Calculated properties

AgSrSF (P4/nmm)
functional: DFT-PBEsol
volume: 18.2 A^3/atom

Al5CuCo (Cm), +1.2% uniaxial strain along [010]
functional: MACE-MPA-0 (machine-learned potential)
volume: 14.3 A^3/atom

NbSTe (P3m1)
functional: PBE+D3(BJ)
volume: 21.8 A^3/atom

cubic perovskite KNiF3 (Pm-3m), +1.5% biaxial strain in the (001) plane
functional: DFT-PBE
remark: not the ground state
volume: 13.8 A^3/atom

CoF3 (R-3c)
functional: MACE-MPA-0 (machine-learned potential)
volume: 13.4 A^3/atom
observed: volume 12.09 Å³/atom (diffraction)

Nb3Cr3C4 (P-3m1), at 5 GPa
functional: MACE-MPA-0 (machine-learned potential)
volume: 11.5 A^3/atom

SnC (P3m1)
functional: PET-OMAD-S (machine-learned potential)
volume: 15.9 A^3/atom

NbTiZrN3 (Imm2), +1.6% biaxial strain in the (001) plane
functional: DFT-PBE
volume: 11.1 A^3/atom